In experiments on CoAs (Pnma), the formation enthalpy is -56.9 kJ/mol. When NiAs-type cobalt monoarsenide is calculated with DFT-LDA, the formation energy is -0.31 eV per atom.

Experiment gives RuGa (Pm-3m) a formation enthalpy of -70.8 kJ/mol (give or take 0.024, by direct synthesis calorimetry). When B2 RuGa in Pm-3m is calculated with GGA-PBEsol, the formation energy is -0.30 eV per atom.

When ScAgS2 in P3m1 is calculated with WC (remark: doubtful: it includes the strain energy of another functional's geometry), the formation energy is -1.25 eV per atom.

When tetragonal AlGa3P4 in I-42m is calculated with PET-OMat-S (machine-learned potential), the formation energy is -0.47 eV per atom.

When trigonal CaBe2As2 in P-3m1 is calculated with GGA-PBEsol, the formation energy is -0.63 eV per atom.

When hexagonal NbWAlC in P63mc is calculated with r²SCAN, the formation energy is -0.33 eV per atom.

When CdZn2Se3 in I-4m2 is calculated with PET-OMAD-S (machine-learned potential), the formation energy is -0.63 eV per atom.

We ran r²SCAN on orthorhombic LaAu in Cmcm and found that its formation energy is -0.91 eV per atom.

When TaWTi2 in Fm-3m is calculated with r²SCAN, the formation energy is 0.13 eV per atom.

We ran GGA-PBEsol on trigonal WAlC2 in P3m1 and found that its formation energy is 0.35 eV per atom.

When tetragonal W2Al3 in I4/mmm is calculated with PET-OMAD-S (machine-learned potential), the formation energy is 0.09 eV per atom.

We ran GGA-PBEsol on NbRu2Al in P4/mmm and found that its formation energy is -0.57 eV per atom.

We ran r²SCAN on orthorhombic Sc2InYN4 in Cmmm and found that its formation energy is -1.54 eV per atom.

We ran WC on ZrV3 in Fm-3m (remark: doubtful: it includes the strain energy of another functional's geometry) and found that its formation energy is 0.18 eV per atom.

When Zr2RuSi in P63/mmc is calculated with PET-MAD-S 1.6 (machine-learned potential), the formation energy is -0.35 eV per atom.

We ran GGA-PBEsol on cubic K4HCl3 in Pm-3m and found that its formation energy is -1.54 eV per atom.